Simulation summary

orthorhombic Al₂B₂N₃As (Imm2, #44) by HSE06 => computed VBM–CBM gap 2.0 eV
rhombohedral Mg₂MoInO₆ (R3, #146), (0001)-plane biaxial strain: -1% by PBEsol+U => computed VBM–CBM gap 0.0 eV
tetragonal PbCdSn₂Se₄ (I4/mmm, #139), using the PbCdSn₂S₄ cell parameters by SCAN => computed VBM–CBM gap 0.0 eV
monoclinic ScLaRu₂O₆ (C2/m, #12) by r²SCAN => computed VBM–CBM gap 0.0 eV
2H-AgAlO₂, +2.4% shear deformation between [112̄0] and [11̄00] by LDA => computed VBM–CBM gap 1.5 eV [lab value: unstrained AgAlO2 (orthorhombic β, Pna21): band gap = 2.95 eV]
tetragonal F (I4/m, #87) by rev-vdW-DF2 => computed VBM–CBM gap 2.7 eV
CaNi2Sb2 (P4/nmm) by HSE12s => computed VBM–CBM gap 0.0 eV
triclinic C₈H₂₂N₂O₂₀ (P1̄, #2), external pressure of 3 GPa by optB86b-vdW => computed VBM–CBM gap 3.1 eV [lab value: C8H22N2O20 (P-1) at ambient pressure: optical gap = 4.01 eV]
Fe4Ni5 (I4/m) by PBEsol+DMFT => computed VBM–CBM gap 0.0 eV
cubic ZnN (F4̄3m, #216), using the CoN cell parameters by rMS-RPBEl => computed VBM–CBM gap 0.0 eV
RuCo4 (I4/m) by BEEF-vdW => computed VBM–CBM gap 0.0 eV
Mo₂S₂SeTe, sheet by GW (G0W0 from r²SCAN) => computed VBM–CBM gap 2.1 eV
NaLiV2Se3S (C2/m), +3% biaxial strain in the (001) plane, other dimensions held by GW (G0W0 from HSE06) => computed VBM–CBM gap 0.8 eV
tetragonal YFeO₃ (P4mm, #99) by r²SCAN (remark: not the ground state) => computed VBM–CBM gap 0.5 eV [lab value: YFeO3 (Pnma): band gap = 2.6 eV (n-type)]
CdZn2SeTe2 (P3m1), +0.75% uniaxial strain along [11-20] by TPSSh => computed VBM–CBM gap 0.9 eV
BaCu2S4 (I41/a) by r²SCAN => computed VBM–CBM gap 0.0 eV